{"compound": "LaLu2F3At6", "space_group": "Cm, no. 8", "method": "HSE06+D3(BJ)", "calculated bandgap [eV]": 2.96}
{"compound": "ordered Mg0.5Zn0.5O", "space_group": "P-4m2, no. 115", "system": "at a pressure of 20 GPa", "experiment": "Mg0.5Zn0.5O (alloy): band gap = 4.5 eV (film)", "method": "DD-r2SCANH", "calculated bandgap [eV]": 5.33}
{"compound": "Rb2VF4", "space_group": "I4/mmm, no. 139", "system": "ε_biax = +1% in the (001) plane", "method": "r2SCAN+D3(BJ)", "calculated bandgap [eV]": 1.91}
{"compound": "Mg3STe2", "space_group": "Imm2", "method": "Hartree-Fock", "calculated bandgap [eV]": 8.44}
{"compound": "CdZn4Se4Te", "space_group": "R3m", "method": "HSE06", "calculated bandgap [eV]": 0.67}
{"compound": "Be4SO3", "space_group": "Amm2", "system": "+1% biaxial strain in the (001) plane", "method": "HISS", "calculated bandgap [eV]": 5.00}
{"compound": "KNaCdS2", "space_group": "P2/c", "method": "HSE06", "calculated bandgap [eV]": 2.67}
{"compound": "MgCd2ZnO4", "space_group": "Cm", "method": "B3LYP", "calculated bandgap [eV]": 2.27}
{"compound": "lithium metavanadate (LiVO3)", "space_group": "Cm, no. 8", "experiment": "LiVO3 (C2/c): band gap = 3.1 eV (powder, 295 K, diffuse reflectance)", "method": "PBEsol", "calculated bandgap [eV]": 2.64}
{"compound": "ordered Hg0.5Zn0.5S0.25Te0.75", "space_group": "Pm, no. 6", "system": "at a pressure of 4 GPa", "method": "HSE06", "calculated bandgap [eV]": 0.39}
{"compound": "TiSeTe", "space_group": "F-43m, no. 216", "system": "at the lattice parameters of HfSeTe", "method": "HSE06", "calculated bandgap [eV]": 0.00}
{"compound": "BaGeP", "space_group": "P-6m2, no. 187", "method": "PBEsol+D3(BJ)", "calculated bandgap [eV]": 0.00}
{"compound": "ordered Ga0.4Al0.6Sb", "space_group": "R3m, no. 160", "system": "at a pressure of 4 GPa", "method": "HSE06", "calculated bandgap [eV]": 1.49}
{"compound": "NbW4Mo", "space_group": "Amm2, no. 38", "method": "vdW-DF3-opt2", "calculated bandgap [eV]": 0.00}
{"compound": "Ta4Nb2V", "space_group": "Cmmm, no. 65", "method": "HSE06", "calculated bandgap [eV]": 0.00}
{"compound": "stishovite (silicon dioxide)", "system": "under uniaxial strain of -1% in the [100] direction", "experiment": "unstrained SiO2 (P42/mnm): optical gap = 8.75 eV (single crystal, 290 K, optical absorption threshold)", "method": "r2SCAN", "calculated bandgap [eV]": 6.54}
{"compound": "ZrMo2N3", "space_group": "R32, no. 155", "method": "rev-vdW-DF2", "calculated bandgap [eV]": 0.00}
{"compound": "iron diphosphide (FeP2)", "space_group": "I4/mcm, no. 140", "experiment": "FeP2 (Pnnm): band gap = 0.37 eV", "method": "HSE06", "calculated bandgap [eV]": 0.00}
{"compound": "PtAuBi3", "space_group": "P2_1/m, no. 11", "method": "HSE06", "calculated bandgap [eV]": 0.00}
{"compound": "WRuNi2", "space_group": "I-4m2, no. 119", "method": "HISS", "calculated bandgap [eV]": 0.00}
{"compound": "AgZn2BO4", "space_group": "I-42m, no. 121", "method": "HSE06", "calculated bandgap [eV]": 2.09}
{"compound": "NiSiGe", "space_group": "Pmn2_1, no. 31", "method": "HSE06", "calculated bandgap [eV]": 0.00}
{"compound": "Ta4Ni3", "space_group": "P6/mmm, no. 191", "method": "SCAN", "calculated bandgap [eV]": 0.00}
{"compound": "SrCuBiTe3", "space_group": "P2_1/m, no. 11", "method": "PBEsol+D3(BJ)+U", "calculated bandgap [eV]": 0.87}
{"compound": "RbNa2Sc3Se6", "space_group": "Cm, no. 8", "method": "LDA", "calculated bandgap [eV]": 1.14}
{"compound": "WHfZrO6", "space_group": "P312, no. 149", "method": "rMS-RPBEl", "calculated bandgap [eV]": 0.00}
{"compound": "ZnAl2SeTe3", "space_group": "P1, no. 1", "system": "under uniaxial strain of -2.25% in the [001] direction", "method": "vdW-DF-C09", "calculated bandgap [eV]": 1.69}
{"compound": "Hf2TiRh", "space_group": "P4/mmm, no. 123", "method": "r2SCAN+rVV10", "calculated bandgap [eV]": 0.00}
{"compound": "BeAu2GeO4", "space_group": "I-4, no. 82", "method": "LDA", "calculated bandgap [eV]": 0.00}
{"compound": "Ba2Nb2O7", "space_group": "C2/m, no. 12", "system": "under uniaxial strain of -1.5% in the [010] direction", "method": "DD-RSH-CAM", "calculated bandgap [eV]": 7.69}
{"compound": "Sr4SnTe5", "space_group": "I4/mmm, no. 139", "system": "under uniaxial strain of +1.5% in the [001] direction", "method": "HSE06", "calculated bandgap [eV]": 1.20}
{"compound": "BiSeO", "space_group": "I4/mmm, no. 139", "system": "under uniaxial strain of +2% in the [001] direction", "method": "HSE06", "calculated bandgap [eV]": 1.21}